{"formula": "RhAl2", "sg": "P4/mmm", "xc": "GGA-PBEsol", "remark": "without LO-TO splitting", "top zone-centre optical mode [1/cm]": 368}
{"formula": "In₃P₂Sb", "sg": "No. 119", "case": "lattice parameters set to In₃As₂Sb values", "xc": "MACE-MPA-0 (machine-learned potential)", "remark": "without LO-TO splitting", "top zone-centre optical mode [1/cm]": 273, "measured": "In3P2Sb (alloy, F-43m): highest zone-centre phonon 295 cm⁻¹ (film, room-temperature Raman scattering)"}
{"formula": "ZrTiS4", "sg": "P-3m1", "case": "+3% biaxial strain in the (0001) plane, other dimensions held", "xc": "PBE+D3(BJ)", "remark": "without LO-TO splitting", "top zone-centre optical mode [1/cm]": 343}
{"formula": "Pb₂TiNbSe₆", "sg": "No. 164", "xc": "PET-OMAD-S (machine-learned potential)", "remark": "without LO-TO splitting", "top zone-centre optical mode [1/cm]": 290}
{"formula": "Pb2F2ClBr", "sg": "P4mm", "case": "+3% uniaxial strain along [100]", "xc": "GGA-PBE", "remark": "without LO-TO splitting", "top zone-centre optical mode [1/cm]": 263}
{"formula": "Th₂BiN₂", "sg": "No. 139", "case": "pressure: 2 GPa", "xc": "PET-OMat-S (machine-learned potential)", "remark": "without LO-TO splitting", "top zone-centre optical mode [1/cm]": 548}
{"formula": "BN", "sg": "No. 42", "xc": "rVV10", "remark": "without LO-TO splitting", "top zone-centre optical mode [1/cm]": 1323, "measured": "BN (hexagonal, AA' stacking, P63/mmc): highest zone-centre phonon 1367 cm⁻¹ (infrared spectroscopy)"}
{"formula": "ZrPt₃Si₃Ge", "sg": "No. 6", "xc": "PET-OMAD-S (machine-learned potential)", "remark": "without LO-TO splitting", "top zone-centre optical mode [1/cm]": 364}
{"formula": "MgZn4O5", "sg": "R3m", "xc": "rigid-ion Morse (force field)", "remark": "without LO-TO splitting", "top zone-centre optical mode [1/cm]": 697}
{"formula": "CsAu", "sg": "Pm-3m", "case": "on the lattice of RbAu", "xc": "GGA-PBE", "remark": "without LO-TO splitting", "top zone-centre optical mode [1/cm]": 63}
{"formula": "Hf₈Al₄CN₃", "sg": "No. 164", "xc": "PET-OMat-S (machine-learned potential)", "remark": "without LO-TO splitting", "top zone-centre optical mode [1/cm]": 622}
{"formula": "ordered K₀.₅Rb₀.₅Au", "sg": "No. 225", "xc": "MACE-MPA-0 (machine-learned potential)", "remark": "without LO-TO splitting", "top zone-centre optical mode [1/cm]": 96}
{"formula": "ZrNCl", "case": "two-dimensional crystal, uniaxially strained in-plane by +1.5%, normal to a shortest lattice vector, remaining dimensions unchanged", "xc": "r²SCAN", "remark": "without LO-TO splitting", "top zone-centre optical mode [1/cm]": 674}
{"formula": "BaSrSn2Se6", "sg": "Imm2", "xc": "GGA-PBEsol", "remark": "without LO-TO splitting", "top zone-centre optical mode [1/cm]": 203}
{"formula": "CuAl", "sg": "No. 221", "xc": "AM05", "remark": "without LO-TO splitting", "top zone-centre optical mode [1/cm]": 260}
{"formula": "wurtzite InAs", "case": "biaxially strained by -2% in the (0001) plane", "xc": "GGA-PBEsol", "remark": "without LO-TO splitting", "top zone-centre optical mode [1/cm]": 220, "measured": "InAs (P63mc): highest zone-centre phonon 217.2 cm⁻¹ (nanostructure, 78 K, Raman scattering)"}
{"formula": "K₂IrMoO₆", "sg": "No. 123", "xc": "PET-OMat-S (machine-learned potential)", "remark": "without LO-TO splitting", "top zone-centre optical mode [1/cm]": 732}
{"formula": "AgAuAl", "sg": "No. 160", "xc": "SevenNet-l3i5 (machine-learned potential)", "remark": "without LO-TO splitting", "top zone-centre optical mode [1/cm]": 301}
{"formula": "β-Y2Si2O7", "sg": "C2/m", "case": "+1.5% uniaxial strain along [010]", "xc": "MACE-MPA-0 (machine-learned potential)", "remark": "without LO-TO splitting", "top zone-centre optical mode [1/cm]": 1036}
{"formula": "cubic double perovskite Ba₂YNbO₆", "case": "lattice parameters set to Ba₂ScNbO₆ values", "xc": "PET-OMat-S (machine-learned potential)", "remark": "without LO-TO splitting", "top zone-centre optical mode [1/cm]": 861, "measured": "unstrained Ba2YNbO6 (Fm-3m): highest zone-centre phonon 806 cm⁻¹ (powder, Raman)"}
{"formula": "B1 TiC", "xc": "GGA-PBEsol", "remark": "without LO-TO splitting", "top zone-centre optical mode [1/cm]": 541}
{"formula": "cubic perovskite SrSnO₃", "xc": "GGA-PBEsol", "remark": "without LO-TO splitting", "top zone-centre optical mode [1/cm]": 691}
{"formula": "Zn₄ZrN₂As₂", "sg": "No. 123", "xc": "MACE-MPA-0 (machine-learned potential)", "remark": "without LO-TO splitting", "top zone-centre optical mode [1/cm]": 513}
{"formula": "ordered NiSe₀.₅S₀.₅", "sg": "No. 187", "xc": "r²SCAN", "remark": "without LO-TO splitting", "top zone-centre optical mode [1/cm]": 243}
{"formula": "Pd₃Li", "sg": "No. 221", "case": "lattice parameters set to Pd₃Sn values", "xc": "GGA-PBE", "remark": "without LO-TO splitting", "top zone-centre optical mode [1/cm]": 275}
{"formula": "Al₃PAs₂", "sg": "No. 156", "xc": "GFN1-xTB (tight binding)", "remark": "without LO-TO splitting", "top zone-centre optical mode [1/cm]": 408}
{"formula": "ordered Mg₀.₇₅Zn₀.₂₅O", "sg": "No. 166", "case": "uniaxial strain ε = -0.5% along [11-20]", "xc": "MACE-MPA-0 (machine-learned potential)", "remark": "without LO-TO splitting", "top zone-centre optical mode [1/cm]": 581}
{"formula": "Mn₅Co₃N₂", "sg": "No. 25", "xc": "PET-OMat-S (machine-learned potential)", "remark": "without LO-TO splitting", "top zone-centre optical mode [1/cm]": 663}
{"formula": "HgIn₂S₄", "sg": "No. 111", "xc": "PET-OMAD-S+D3(BJ) (machine-learned potential)", "remark": "without LO-TO splitting", "top zone-centre optical mode [1/cm]": 322}
{"formula": "GaSBr", "sg": "No. 59", "xc": "rev-vdW-DF2", "remark": "without LO-TO splitting", "top zone-centre optical mode [1/cm]": 324}
{"formula": "CsHgAs₃O₆", "sg": "No. 146", "xc": "GGA-PBEsol", "remark": "without LO-TO splitting", "top zone-centre optical mode [1/cm]": 799}
{"formula": "rutile GeO₂", "case": "pressure: 5 GPa", "xc": "revPBE+D3(BJ)", "remark": "without LO-TO splitting", "top zone-centre optical mode [1/cm]": 820, "measured": "GeO2 (rutile, P42/mnm) at ambient pressure: highest zone-centre phonon 870 cm⁻¹ (B2g Raman)"}